DFT results

RS-DDH gives Li$_5$HF$_4$ (space group R-3m) a calculated widest gap near the Fermi level of 8.644 eV and a calculated gap between filled and empty levels of 8.644 eV.
RS-DDH predicts that a neutral O vacancy (site 6 of 6) in MgCd3Zn2O6 (space group Cm) (24-atom cell) has a calculated widest gap near the Fermi level of 1.876 eV and a calculated gap between filled and empty levels of 1.876 eV.
DFT (r2SCAN) gives a molybdenum dopant on an iron site in LiLa$_2$FeO$_6$ (space group R-3) (1/4 substitution) (remark: not the ground state; doubtful) a calculated widest gap near the Fermi level of 1.264 eV.
hybrid DFT (HSE06) predicts that a neutral gallium-site vacancy (next to 2 As and 2 P) in ordered In$_{0.5}$Ga$_{0.5}$P$_{0.75}$As$_{0.25}$ (space group Amm2) (simulation box of 32 atoms) (remark: doubtful: a hybrid seldom loses a moment, so this one has probably kept a false state from its start) has a calculated widest gap near the Fermi level of 1.087 eV, a calculated gap between filled and empty levels of 0.000 eV, a net spin moment of the cell of 0.000 μB and a largest spin moment on one atom of 0.000 μB.
DFT-LDA gives Br substituting for S in CuBSSe (space group I212121) (1 in 8) a calculated widest gap near the Fermi level of 0.865 eV and a calculated gap between filled and empty levels of 0.000 eV.
In experiments on As2S3 (amorphous), the optical gap is 2.4 eV (Tauc gap, bulk glass, approximate). LC-ωPBE gives diarsenic trisulfide (space group Pnma) a calculated widest gap near the Fermi level of 5.913 eV and a calculated gap between filled and empty levels of 5.913 eV.
WC predicts that Rb$_2$Li$_4$SbBi (space group Pmm2) has a calculated widest gap near the Fermi level of 0.496 eV and a calculated gap between filled and empty levels of 0.496 eV.
Measurements on undoped GeS2 (amorphous) find an optical gap of 3.07 eV. hybrid DFT (HSE06) gives a neutral interstitial hydrogen atom in tetragonal germanium disulphide (space group I-42d) (simulation box of 30 atoms) a calculated widest gap near the Fermi level of 2.089 eV, a calculated gap between filled and empty levels of 0.881 eV, a net spin moment of the cell of 1 μB and a largest spin moment on one atom of 0.151 μB.
In experiments on Ga0.25Al0.75N (alloy, wurtzite, P63mc), the band gap is 5.25 eV (film, 300 K, deep-UV photoluminescence). DD-r2SCANH gives a neutral aluminum-site vacancy (site 1 of 2) in ordered Ga$_{0.25}$Al$_{0.75}$N (space group I-42m) (simulation box of 40 atoms) a calculated widest gap near the Fermi level of 2.232 eV, a calculated gap between filled and empty levels of 2.088 eV, a net spin moment of the cell of 3 μB and a largest spin moment on one atom of 0.499 μB.
DFT (r2SCAN) predicts that a cesium dopant on a potassium site in ordered Rb$_{0.5}$K$_{0.5}$MgBi (space group P4mm) (1/4 substitution) has a calculated widest gap near the Fermi level of 0.847 eV and a calculated gap between filled and empty levels of 0.847 eV.
When undoped SbSI (phase not stated) is measured, the optical gap is 1.92 eV (optical absorption). DD-r2SCANH predicts that a neutral antimony-on-iodine antisite defect in antimony sulphoiodide (space group C2/m) (simulation box of 36 atoms) has a calculated widest gap near the Fermi level of 1.510 eV and a calculated gap between filled and empty levels of 1.510 eV.
DFT (PBEsol) predicts that K$_2$InBiCl$_6$ (space group R3) has a calculated widest gap near the Fermi level of 2.164 eV and a calculated gap between filled and empty levels of 2.164 eV.
Experiment gives undoped ZrSiO4 (I41/amd) a band gap of 7.1 eV (estimate from synchrotron-excited luminescence spectra). hybrid DFT (HSE06) predicts that a scandium dopant on a zirconium site in zircon-type ZrSiO$_4$ (x_Sc = 25%) has a calculated widest gap near the Fermi level of 6.305 eV and a calculated gap between filled and empty levels of 0.000 eV.
DFT (PBEsol) gives Te substituting for Se (next to 4 Mg) in Mg4PbSe5 (space group Imm2) (10% Te) a calculated widest gap near the Fermi level of 1.524 eV and a calculated gap between filled and empty levels of 1.524 eV.
hybrid DFT (HSE06) predicts that a neutral interstitial hydrogen atom in CaIrO3-type sodium trifluorozincate (simulation box of 30 atoms) has a calculated widest gap near the Fermi level of 6.024 eV and a calculated gap between filled and empty levels of 0.000 eV.
TASK gives Sb substituting for S (5-fold site) in SrSnS3 (space group Cmcm) (1 in 18) a calculated widest gap near the Fermi level of 0.746 eV and a calculated gap between filled and empty levels of 0.746 eV.
TPSS gives Cd$_3$Hg$_2$ZnTe$_6$ (space group Pm) a calculated widest gap near the Fermi level of 0.289 eV and a calculated gap between filled and empty levels of 0.289 eV.
hybrid DFT (HSE06) gives ordered Mg$_{0.25}$Cd$_{0.25}$Hg$_{0.5}$Se (space group I-42m) a calculated widest gap near the Fermi level of 1.097 eV and a calculated gap between filled and empty levels of 1.097 eV.
Measurements on undoped PbHfO3 (perovskite, Pbam) find a band gap of 3.4 eV (optical measurement). MGGAC predicts that an antimony dopant on a lead site in lead hafnium oxide (space group P2$_1$/m) (x_Sb = 25%) has a calculated widest gap near the Fermi level of 2.001 eV and a calculated gap between filled and empty levels of 0.000 eV.
Experimentally, WO3 (P21/c) has a band gap of 2.6 eV. PBEsol+U gives monoclinic tungstic oxide (space group P2$_1$/c) a calculated widest gap near the Fermi level of 1.609 eV and a calculated gap between filled and empty levels of 1.609 eV.
hybrid DFT (HSE06) predicts that a cobalt dopant on a tellurium site (site 2 of 5) in Ga$_7$Te$_{10}$ (space group R32) (1/20 substitution) has a calculated widest gap near the Fermi level of 0.927 eV, a calculated gap between filled and empty levels of 0.927 eV, a net spin moment of the cell of 1 μB and a largest spin moment on one atom of 1.490 μB.
hybrid DFT (HSE06) gives Ga$_5$Al$_2$PAs$_6$ (space group I-4m2) a calculated widest gap near the Fermi level of 1.712 eV and a calculated gap between filled and empty levels of 1.712 eV.
As measured, undoped BP (F-43m) has a band gap of 2.1 eV. r2SCAN+rVV10 gives a chromium dopant on a boron site in wurtzite boron monophosphide (space group P6$_3$mc) (1/36 substitution) a calculated widest gap near the Fermi level of 0.264 eV and a calculated gap between filled and empty levels of 0.000 eV.
In experiments on undoped BaTiO3 (tetragonal, P4mm), the band gap is 3.3 eV. hybrid DFT (HSE06) gives Pd substituting for Ti in rhombohedral BaTiO3 (space group R3m) (1 in 9) a calculated widest gap near the Fermi level of 3.242 eV and a calculated gap between filled and empty levels of 3.242 eV.
Experimentally, undoped CuInTe2 (chalcopyrite, I-42d) has a band gap of 0.96 eV (300 K). hybrid DFT (HSE06) gives a bismuth dopant on a tellurium site in chalcopyrite copper indium ditelluride (x_Bi = 5%) a calculated widest gap near the Fermi level of 0.743 eV and a calculated gap between filled and empty levels of 0.000 eV.
DFT (r2SCAN) gives a neutral antimony-site vacancy in RaCdSbF (space group P4/nmm) (simulation box of 32 atoms) a calculated widest gap near the Fermi level of 0.336 eV and a calculated gap between filled and empty levels of 0.000 eV.
HSE06+D3(BJ) predicts that Bi substituting for Te (site 1 of 4) in InAl3Te4 (space group P63mc) (1 in 24) (remark: doubtful) has a calculated widest gap near the Fermi level of 0.678 eV, a net spin moment of the cell of 0.500 μB and a largest spin moment on one atom of 0.132 μB.
r2SCAN+D3(BJ) gives Zr$_2$SnPtSe$_8$ (space group P3m1) a calculated widest gap near the Fermi level of 0.267 eV and a calculated gap between filled and empty levels of 0.267 eV.
N12 gives a carbon dopant on a germanium site in GeSi$_5$ (space group P2) (1/8 substitution) a calculated widest gap near the Fermi level of 0.589 eV and a calculated gap between filled and empty levels of 0.589 eV.
MN15 predicts that a neutral selenium-site vacancy (next to 1 Cd and 5 Sn) in CdSn$_4$Se$_5$ (space group I4) (simulation box of 30 atoms) (remark: doubtful) has a calculated widest gap near the Fermi level of 1.605 eV and a calculated gap between filled and empty levels of 1.605 eV.
When undoped BAs (cubic (zinc blende), F-43m) is measured, the band gap is 1.82 eV (single crystal, 300 K, UV-visible absorption). hybrid DFT (HSE06) predicts that a zinc dopant on a boron site in c-boron monoarsenide (1/16 substitution) has a calculated widest gap near the Fermi level of 1.575 eV and a calculated gap between filled and empty levels of 0.000 eV.
r2SCAN+D3(BJ) predicts that an aluminum dopant on a zinc site (site 2 of 2) in Cd$_2$ZnTe$_3$ (space group P1) (1/4 substitution) has a calculated widest gap near the Fermi level of 1.106 eV and a calculated gap between filled and empty levels of 0.000 eV.